Simulation summary

- chalcostibite copper antimony disulfide, Ga-for-Sb substitution, 1 out of 8: B3PW91 theoretical largest Eg near the Fermi energy 1.931 eV, theoretical occupied-unoccupied gap 1.931 eV [measured: CuSbS2 (Pnma): optical gap = 1.4 eV (taken as an indirect edge, at an unstated temperature, by diffuse reflectance, on a powder)]
- 2H-MoSe2 [P63/mmc]: r²SCAN+D3(BJ) theoretical largest Eg near the Fermi energy 0.976 eV, theoretical occupied-unoccupied gap 0.976 eV [measured: band gap = 1.09 eV (indirect, bulk)]
- Ga4P3As [I-42m], Zn substituting for Ga, 12.5% Zn: HSE06 theoretical largest Eg near the Fermi energy 1.799 eV, theoretical occupied-unoccupied gap 0.000 eV [measured: GaP0.75As0.25 (alloy, F-43m): band gap = 2.12 eV (300 K, indirect, single-crystal epitaxial film, optical measurement)]
- Ti2PbCaO6 [Amm2]: SCAN+rVV10 theoretical largest Eg near the Fermi energy 2.829 eV, theoretical occupied-unoccupied gap 2.829 eV
- MoSc6O12 [R-3], Mn-for-Sc substitution, 1 out of 18: DSH theoretical largest Eg near the Fermi energy 4.518 eV, theoretical occupied-unoccupied gap 4.518 eV, M_tot per cell 4 μ_B, largest local spin magnetic moment μ_spin 3.587 μ_B
- Ba2BiTaO6 [C2/m], V substituting for Bi, 1 in 4: HSE06 theoretical largest Eg near the Fermi energy 2.717 eV, theoretical occupied-unoccupied gap 2.717 eV, M_tot per cell 2 μ_B, largest local spin magnetic moment μ_spin 1.637 μ_B [measured: Ba2BiTaO6 (R-3): band gap = 3.2 eV (film, 40 nm, optical absorption)]
- Li4Ca2MgSi2N6 [C2/m]: HSE06 theoretical largest Eg near the Fermi energy 4.590 eV, theoretical occupied-unoccupied gap 4.590 eV
- AgK2Rb3Sb2 [R-3m]: HSE06 theoretical largest Eg near the Fermi energy 1.401 eV, theoretical occupied-unoccupied gap 1.401 eV
- GaIn4P4As [I-4m2]: HSE06 theoretical largest Eg near the Fermi energy 1.224 eV, theoretical occupied-unoccupied gap 1.224 eV
- Ga3AlSiO8 [Cm], N substituting for O (site 6 of 8), 1 in 16: DD-RSH-CAM theoretical largest Eg near the Fermi energy 4.826 eV, theoretical occupied-unoccupied gap 4.826 eV, M_tot per cell 1 μ_B, largest local spin magnetic moment μ_spin 0.673 μ_B
- GaLaSe2 [Pm], neutral Ga on the La site, supercell of 24 atoms: HSE06 theoretical largest Eg near the Fermi energy 0.749 eV, theoretical occupied-unoccupied gap 0.000 eV
- wurtzite boron phosphide, Cr-for-B substitution, 1 out of 36: HSE06 theoretical largest Eg near the Fermi energy 0.217 eV, theoretical occupied-unoccupied gap 0.000 eV, M_tot per cell 3 μ_B, largest local spin magnetic moment μ_spin 2.736 μ_B [measured: undoped BP (sphalerite): band gap = 2.1 eV (298 K, approximate)]
- AlGa3NAs3 [Pmm2], Ti-for-Ga substitution (site 3 of 3), 1 out of 12: HSE06 theoretical largest Eg near the Fermi energy 0.665 eV, theoretical occupied-unoccupied gap 0.665 eV, M_tot per cell 1 μ_B, largest local spin magnetic moment μ_spin 0.671 μ_B
- Cd3MgS2Se2 [R3m]: DD-r²SCANH theoretical largest Eg near the Fermi energy 2.375 eV, theoretical occupied-unoccupied gap 2.375 eV
- post-perovskite MgGeO3 [Cmcm], Nb substituting for Ge, 1 in 6: r2SCAN theoretical largest Eg near the Fermi energy 2.381 eV, theoretical occupied-unoccupied gap 0.731 eV [measured: undoped MgGeO3 (Pbca): optical gap = 5.68 eV (polycrystal, 295 K, diffuse reflectance)]
- SnZrSe4 [I-4]: r2SCAN theoretical largest Eg near the Fermi energy 1.237 eV, theoretical occupied-unoccupied gap 1.237 eV
- Cd5Se3Te2 [I-4m2]: SCAN0 theoretical largest Eg near the Fermi energy 2.067 eV, theoretical occupied-unoccupied gap 2.067 eV [measured: CdSe0.6Te0.4 (hexagonal, P63mc): band gap = 1.55 eV (film, optical absorption)]
- Tl2LiSbCl6 [C2/m], Sn-for-Sb substitution, 1 out of 4: PBEsol theoretical largest Eg near the Fermi energy 1.813 eV, theoretical occupied-unoccupied gap 0.097 eV
- PdPtS4 [P21/c], I-for-S substitution (next to 2 Pd and 1 S), 6.25% I substitution: HSE06 theoretical largest Eg near the Fermi energy 1.154 eV, theoretical occupied-unoccupied gap 1.154 eV, M_tot per cell 1 μ_B, largest local spin magnetic moment μ_spin 0.452 μ_B
- kesterite-type CZTSe, P-for-Sn substitution, 1 out of 4: HSE06 theoretical largest Eg near the Fermi energy 0.218 eV, theoretical occupied-unoccupied gap 0.000 eV [measured: undoped Cu2ZnSnSe4 (kesterite, I-4): band gap = 1.0 eV (approximate value)]
- barium magnesium fluoride (BaMgF4) [Cmc21]: vdW-DF-C09 theoretical largest Eg near the Fermi energy 6.903 eV, theoretical occupied-unoccupied gap 6.903 eV [measured: optical gap = 9.5 eV (absorption onset from transmission and excitation spectra)]
- MgZn7O8 [I-42m], neutral Zn vacancy (site 2 of 3), 32-atom cell: HISS theoretical largest Eg near the Fermi energy 1.490 eV, theoretical occupied-unoccupied gap 1.479 eV, M_tot per cell 2 μ_B, largest local spin magnetic moment μ_spin 0.468 μ_B
- Pb7S5Se2 [R-3m]: HISS theoretical largest Eg near the Fermi energy 0.957 eV, theoretical occupied-unoccupied gap 0.957 eV
- barium zirconate (BaZrO3) [I4/mcm]: CAM-B3LYP (remark: doubtful) theoretical largest Eg near the Fermi energy 7.905 eV, theoretical occupied-unoccupied gap 7.905 eV [measured: BaZrO3 (perovskite, Pm-3m): band gap = 5.0 eV (powder, optical spectroscopy)]